First-principles data

- TlReO$_2$F$_4$ (P$\bar{4}$2$_1$m): r2SCAN+rVV10 calculated least direct gap with spin-orbit coupling 2.92 eV
- Mg$_2$SnGeN$_4$ (Pmn2$_1$): r2SCAN meta-GGA calculated least direct gap with spin-orbit coupling 1.95 eV
- CdGa2SnAs4 (I-42m): r2SCAN+rVV10 calculated least direct gap with spin-orbit coupling 0.17 eV
- TaTcS$_4$ (Pm): r2SCAN+rVV10 calculated least direct gap with spin-orbit coupling 1.29 eV
- SnI$_2$O$_6$F$_2$ (P2$_1$): r2SCAN+rVV10 calculated least direct gap with spin-orbit coupling 4.02 eV; vs observed: band gap = 4.08 eV
- BiIn$_3$S$_6$ (P2$_1$/m): r2SCAN+rVV10 calculated least direct gap with spin-orbit coupling 1.61 eV
- Sb$_3$TeI$_4$Cl$_3$ (P3m1): r2SCAN+rVV10 calculated least direct gap with spin-orbit coupling 1.87 eV
- tetragonal WO3 (P4/ncc): r2SCAN meta-GGA calculated least direct gap with spin-orbit coupling 1.49 eV; vs observed: WO3 (P21/c): smallest direct gap = 3.5 eV (direct optical gap, photoelectrochemical)
- WO(P$_2$O$_7$) (C2/m): r2SCAN+rVV10 calculated least direct gap with spin-orbit coupling 2.52 eV